Calculated properties

DFT (PBE) gives rutile F2Mg (-2% biaxial strain in the (001) plane) a strain normal to the (001) plane of 1.321 %.

hybrid DFT (HSE06) predicts that ordered Ga1.5Al1.5Sb1.5As0.5Bi in Cm, no. 8 (at 3 GPa) has a theoretical smallest direct gap of 1.056 eV.

PBEsol+D3 predicts that ordered Zn0.25Cd0.75O in P-43m, no. 215 (+0.75% uniaxial strain along [001]) has a volume of 15.0 Å³ per atom.

vdW-DF-cx predicts that GeO4Zr in P-4m2, no. 115 has a theoretical smallest direct gap of 0.799 eV.

DFT (PBEsol) predicts that Al2As3Ga in P3m1, no. 156 (-0.8% uniaxial strain along [1-100]) (remark: without LO-TO splitting) has a highest zone-center phonon frequency of 370 cm⁻¹.

DFT (PBEsol) gives HgS6Zn5 in P3m1, no. 156 a mean electron effective mass of 0.15 electron masses.

DFT-LDA predicts that AsLa2O2 in I4/mmm, no. 139 (remark: doubtful) has a density of states within about 0.2 eV of the Fermi level of 0.227 states/eV per atom.

SevenNet-l3i5 (machine-learned potential) gives ordered In0.5Ga0.5Sb in P3m1, no. 156 (+1.8% shear strain between [1-100] and [0001]) an energy relative to the unstrained cell of 0.409 meV/atom and a shear stress of 0.218 GPa.

EAM (force field) gives Co2Fe3Ni7 in Pmmm, no. 47 (-3% biaxial strain in the (001) plane) a volume of 10.9 Å³ per atom.

r2SCAN+D3(BJ) predicts that ordered WS1.2Se0.8 in Cm, no. 8 has a volume of 19.0 Å³ per atom.

In experiments on unstrained CsF3Pb (Pm-3m), the volume is 21.77 Å³/atom (diffraction). DFT (r2SCAN) predicts that cubic CsF3Pb (+1% biaxial strain in the (001) plane) has a volume of 22.5 Å³ per atom.

DFT (PBEsol) gives Ge3As4 in P31c a volume of 24.3 Å³ per atom.

DFT (PBE) predicts that Pt6SnZn in P4/mmm, no. 123 has a density of states within about 0.2 eV of the Fermi level of 0.727 states/eV per atom.

DFT (PBE) predicts that MnPbO4 in Cmmm has a volume of 12.1 Å³ per atom.

DFT (r2SCAN) gives Pb4S3Se2Sn in I4mm, no. 107 (+1% uniaxial strain along [100]) an energy relative to the unstrained cell of 0.507 meV/atom and a uniaxial stress, positive in tension of 0.617 GPa.

DFT (PBE) gives GaMo3 in Pm-3n, no. 223 (on the lattice of Cr3Ga) a density of states within about 0.2 eV of the Fermi level of 0.265 states/eV per atom.

DFT (r2SCAN) predicts that ZrHfSiGe in Pmmm (on the lattice of ZrTiSiGe) has a theoretical band gap of 0.00 eV.

PET-MAD-S 1.6 (machine-learned potential) gives AsI2Sr2Tl in P-6m2, no. 187 (+0.75% biaxial strain in the (0001) plane) a volume of 38.3 Å³ per atom.

WC gives CoRu in R-3m, no. 166 (remark: not the ground state; doubtful) a spin polarisation near the Fermi level of 5.01 % and a largest spin moment on one atom of 0.517 μB.

DFT (PBE) gives Co4MoZr in F-43m, no. 216 a theoretical band gap of 0.00 eV.

In experiments on unstrained GeMgN2 (Pna21), the density is 4.41 g/cm³ (X-ray density, X-ray powder diffraction). DFT (PBEsol) gives GeMgN2 in R3m, no. 160 (-0.75% biaxial strain in the (0001) plane) a lattice constant a of 3.176 Å, a lattice constant c of 16.24 Å, a density of 4.385 g/cm³, a mean distance to the nearest neighbour of 1.870 Å, a shortest distance from Mg to its first shell of neighbours of 1.984 Å and a longest distance from Mg to its first shell of neighbours of 2.141 Å.

DFT (PBEsol) gives NbO8RuW2 in Cmmm, no. 65 (remark: doubtful) a density of states within about 0.4 eV of the Fermi level of 0.313 states/eV per atom.

WC gives O6Si2Sn in C2, no. 5 a formation energy of -2.28 eV per atom.

DFT (PBEsol) predicts that SnPbZrNbO6 in Imm2 (+3% uniaxial strain along [100]) has a volume of 13.9 Å³ per atom.